Crystal, Symmetry, Functional, Calculated bandgap [eV], experimental value
rhombohedral GaAlO₃, "R3c, No. 161", r²SCAN, 4.67, "GaAlO3 (alloy, R-3c): band gap 6.45 eV (film, XPS energy-loss onset)"